Calculated properties

Calculations on GeSi2 [Cm] (at 4 GPa) with HSE06 hybrid DFT yield a computed bandgap energy of 0.9 eV.
Calculations on MnFe2Si [Fm-3m] (-2.4% uniaxial strain along [111]) with DFT (PBEsol) yield a computed bandgap energy of 0.0 eV.
With DFT-LDA, we obtain for platinum digermanide [I4/mmm] a computed bandgap energy of 0.0 eV. As measured, PtGe2 (Pnnm) has a band gap of 0 eV (metallic, no gap).
With DFT (PBEsol), we obtain for stannous selenide [Pnma] a computed bandgap energy of 0.0 eV. Experimentally, it has a band gap of 0.88 eV (polycrystal, 95% dense, UV-Vis-NIR reflectance).
Calculations on cubic perovskite rubidium trifluorocadmate with DFT (PBE) yield a computed bandgap energy of 3.1 eV.
Calculations on RbNaH2O2 [Pm] (-3% uniaxial strain along [001], other dimensions held) with GW (G0W0@PBE) yield a computed bandgap energy of 5.3 eV.
Calculations on Zr2GeSiO8 [I-4] with DFT (PBEsol) yield a computed bandgap energy of 3.9 eV.
With SCAN, we obtain for lanthanum lutetium oxide [P3m1] (-1.6% biaxial strain in the (0001) plane) a computed bandgap energy of 4.7 eV. Experiment gives unstrained LaLuO3 (perovskite, Pnma) an optical gap of 5.6 eV.
Calculations on Sr2ZrTiO6 [Pmna] with optB86b-vdW yield a computed bandgap energy of 2.0 eV.
With HSE06 hybrid DFT, we obtain for Sc2O3 [R-3c] a computed bandgap energy of 6.1 eV. As measured, Sc2O3 (Ia-3) has a band gap of 6.3 eV.
With HSE06@PBE, we obtain for Dion–Jacobson layered perovskite CsLaNb2O7 (-2% uniaxial strain along [100]) a computed bandgap energy of 3.5 eV.
With DFT (PBE), we obtain for scandium monoantimonide [Fm-3m] (at 16 GPa) a computed bandgap energy of 0.0 eV.
Calculations on KLuHf2Se6 [Amm2] with HSE06@PBE yield a computed bandgap energy of 1.0 eV.
With DFT (PBE), we obtain for Bi4NO4Br [C2/m] (-1.5% uniaxial strain along [010]) a computed bandgap energy of 0.6 eV.
Calculations on NaLiCrO4 [Cmcm] (+4.5% shear strain between [001] and [100]) with HSE06 hybrid DFT yield a computed bandgap energy of 4.0 eV.
With rev-vdW-DF2, we obtain for 1T-chromium diselenide (+3% biaxial strain in the (0001) plane, other dimensions held) a computed bandgap energy of 0.0 eV. Experimentally, CrSe2 (1H (trigonal prismatic) monolayer, P63/mmc) has a band gap of 0.75 eV (monolayer, film, nanostructure, scanning tunneling spectroscopy).
Calculations on GaAl5N6 [P3m1] with HSE06 hybrid DFT yield a computed bandgap energy of 4.8 eV.
With PBE+D3(BJ), we obtain for As2Sb2SeTe5 [Pm] (remark: doubtful: the k-points may have missed a band edge, or a crossing of bands) a computed bandgap energy of 0.2 eV.
With DFT (PBE), we obtain for CaSrAl7Ge [P4mm] (on the lattice of BaSrAl7Ge) a computed bandgap energy of 0.0 eV.
With r²SCAN+rVV10, we obtain for TaSi4Ge5 [I-4m2] a computed bandgap energy of 0.0 eV.
With r2SCAN meta-GGA, we obtain for Ni4SiGe3 [Pm] a computed bandgap energy of 0.0 eV.
With DFT (PBEsol), we obtain for aphthitalite (K3NaS2O8) (+2.4% biaxial strain in the (10-10) plane) a computed bandgap energy of 5.2 eV.
Calculations on InB2N3 [Cmc21] (+0.75% biaxial strain in the (100) plane) with r2SCAN meta-GGA yield a computed bandgap energy of 1.1 eV.
Calculations on InGa4P2Bi3 [R3m] with DFT (PBEsol) yield a computed bandgap energy of 0.0 eV.